## antiperovskite MgNi3C
PBE+D3 results
cell parameter a: 3.778 Å
expt.: a = 3.806 Å (cubic antiperovskite, powder)

## BaLa2In2S7 (No. 55)
DFT (PBE) results
cell parameter a: 11.720 Å
lattice parameter b: 12.535 Å
c-axis lattice parameter: 4.095 Å

## B2 ScCu
HSEsol results
cell parameter a: 3.228 Å
expt.: a = 3.256 Å (diffraction)

## 2H-MoSe2 (P63/mmc)
LAK results
cell parameter a: 3.360 Å
c-axis lattice parameter: 13.743 Å
expt.: a = 3.3 Å

## RbTbSe2 (R-3m)
r2SCAN meta-GGA results
cell parameter a: 4.234 Å
c-axis lattice parameter: 23.852 Å
expt.: a = 4.22, c = 23.631 Å (153 K, X-ray diffraction)

## Ca4PrO(BO3)3 (No. 8)
PBE0 results
cell parameter a: 8.147 Å
lattice parameter b: 16.034 Å
c-axis lattice parameter: 3.620 Å
∠(a, c): 101.46 deg
expt.: a = 8.135, b = 16.067, c = 3.602 Å (295 K, powder XRD, on the paper's own axes)

## MgCu2-type YFe2
r2SCAN+D3 results
cell parameter a: 7.316 Å
expt.: a = 7.357 Å (C15 cubic Laves phase, 300 K, powder XRD)

## stannite-type Cu2ZnSnSe4
DFT-LDA results
cell parameter a: 5.597 Å
c-axis lattice parameter: 11.189 Å
expt.: a = 5.688, c = 11.341 Å (stannite, 300 K)

## InPS4 (No. 82)
DFT-LDA results
cell parameter a: 5.514 Å
c-axis lattice parameter: 8.915 Å
expt.: a = 5.623, c = 9.058 Å (diffraction)

## InSb
vdW-DF2 results
cell parameter a: 6.842 Å
expt.: a = 6.48 Å (300 K)

## tetragonal Mn2Sb
rev-vdW-DF2 results
cell parameter a: 3.894 Å
c-axis lattice parameter: 6.343 Å
expt.: a = 4.078, c = 6.557 Å (tetragonal Cu2Sb-type)

## CaCl2-type CaBr2
PBE0 results
cell parameter a: 6.642 Å
lattice parameter b: 6.953 Å
c-axis lattice parameter: 4.373 Å
expt.: a = 6.584, b = 6.871, c = 4.342 Å (diffraction, on the paper's own axes)